Crystal & Symmetry & System & lab value & Method & Remark & Result \\
\hline
cubic Au$_{3}$IrN & Pm$\bar{3}$m, No. 221 & - & - & SevenNet-0 (machine-learned potential) & - & bulk elastic modulus 197 GPa \\
cubic AlNiCoIr & F$\bar{4}$3m, No. 216 & - & - & r²SCAN & - & net magnetic moment μ 0.70 μ_B/atom \\
Ba4TiV2O10 & I4/mmm & - & - & PBE+U & - & mean atomic volume 14.1 Å3/atom \\
rhombohedral ordered GaP$_{0.2}$As$_{0.8}$ & R3m, No. 160 & - & - & PET-MAD-S 1.6 (machine-learned potential) & - & lowest optical phonon frequency at Γ (imaginary shown as negative) 45.52 1/cm \\
rhombohedral NiAgAsBr & R3m, No. 160 & at 6 GPa & - & PBE & - & volume change -8.419 % \\
TaWAs2 & Pmm2 & -3.6% biaxial strain in the (100) plane, other dimensions held & - & PBEsol & - & computed bandgap 0.00 eV \\
trigonal WSnSeTe$_{3}$ & P3m1, No. 156 & at 2 GPa & - & LDA & - & density of states within about 0.2 eV of the Fermi energy 0.391 states/eV per atom \\
cubic BaTe & Fm$\bar{3}$m, No. 225 & on the lattice of BaSe & - & r²SCAN & - & mean distance to the closest neighbouring atom 3.323 Å; avg. NN distance at the Te site (6 neighbors) 3.323 Å \\
rhombohedral VTiO$_{3}$ & R$\bar{3}$, No. 148 & -1% biaxial strain in the (0001) plane & - & SevenNet-0 (machine-learned potential) & not the ground state & mean atomic volume 10.8 Å3/atom \\
monoclinic GeSi$_{2}$O$_{6}$ & C2, No. 5 & +2.4% biaxial strain in the (010) plane & - & PET-OMAD-S (machine-learned potential) & - & mean atomic volume 13.7 Å3/atom \\
monoclinic ordered Sc$_{0.125}$Ga$_{0.5}$Al$_{0.375}$N & Pm, No. 6 & - & - & LDA & - & directionally averaged hole effective mass (harmonic mean) 0.773 m₀ \\
trigonal ordered In$_{0.5}$Ga$_{0.5}$N & P3m1, No. 156 & +1.2% uniaxial strain along [1-100] & In0.5Ga0.5N (alloy, wurtzite, P63mc): band gap 1.75 eV (film, 295 K, optical absorption) & PBE & doubtful: the gap is so narrow that the bands may be crossed or inverted & computed minimum vertical band gap 0.098 eV \\
cubic perovskite CaCsBr$_{3}$ & Pm$\bar{3}$m, No. 221 & - & - & PBEsol & - & computed bandgap 4.39 eV \\
tetragonal BiK$_{6}$As & P4/mmm, No. 123 & - & - & PBEsol & - & mean atomic volume 35.3 Å3/atom \\
ZrHf2S6 & - & sheet & - & optB86b-vdW & - & CBM depth below vacuum 5.33 eV \\
monoclinic ZrCu & Cm, No. 8 & +2.4% biaxial strain in the (100) plane & - & PBEsol & - & maximum first-shell bond length around copper 3.151 Å; lattice strain Δd/d$_{0}$ of the (100) planes -3.441 % \\
orthorhombic Pd$_{2}$Mn & Pnma, No. 62 & +1.5% uniaxial strain along [001], other dimensions held & unstrained Pd2Mn (orthorhombic, Pnma): ordered moment 4 μB (powder, for Mn, sample with 32 at% Mn, neutron diffraction) & PBEsol & - & density of states within about 0.4 eV of the Fermi energy 0.551 states/eV per atom; maximum local spin moment 3.796 μ_B; E$_{strain}$ 2.624 meV per atom; axial stress under uniaxial loading (tensile positive) 4.046 GPa \\
tetragonal SnMgO$_{2}$ & P4mm, No. 99 & - & - & HSE06@PBE & - & computed bandgap 2.26 eV \\
cubic InN & F$\bar{4}$3m, No. 216 & - & InN (P63mc): Debye temperature 660 K (298 K) & GFN1-xTB (tight binding) & - & transverse elastic wave velocity in the polycrystal 2.237 km s⁻¹; Debye temperature from elastic wave velocities 287.9 K \\
monoclinic Ti$_{3}$SrBa$_{2}$O$_{9}$ & Pm, No. 6 & -1.6% biaxial strain in the (001) plane & - & PET-MAD-S 1.6 (machine-learned potential) & - & mean atomic volume 12.5 Å3/atom \\
tetragonal RuSrO$_{3}$ & I4/mcm, No. 140 & -1.6% biaxial strain in the (001) plane & unstrained RuSrO3 (perovskite, Pnma): ordered moment 1.4 μB (for Ru, neutron diffraction) & PW91 & - & density of states within about 0.2 eV of the Fermi energy 0.466 states/eV per atom; spin polarization near E$_{F}$ -24.22 %; maximum local spin moment 1.181 μ_B \\
rhombohedral AlAg & R$\bar{3}$m, No. 166 & started as R-3m & a = 2.975, c = 26.884 Å (diffraction) & r²SCAN & - & ρ 6.782 g/cm3; mean distance to the closest neighbouring atom 2.743 Å; lattice parameter a 2.920 Å; lattice parameter c 26.83 Å; closest interatomic contact involving silver 2.743 Å \\
tetragonal ZnLaPO & P4/nmm, No. 129 & +1% biaxial strain in the (100) plane & unstrained ZnLaPO (P4/nmm): band gap 1.5 eV (approximate) & r²SCAN & - & computed minimum vertical band gap 0.904 eV \\
cubic TiCu$_{2}$O$_{4}$ & Fd$\bar{3}$m, No. 227 & at 10 GPa & - & r²SCAN & - & density of states within about 0.4 eV of the Fermi energy 0.576 states/eV per atom; spin polarization near E$_{F}$ -99.77 %; maximum local spin moment 0.683 μ_B \\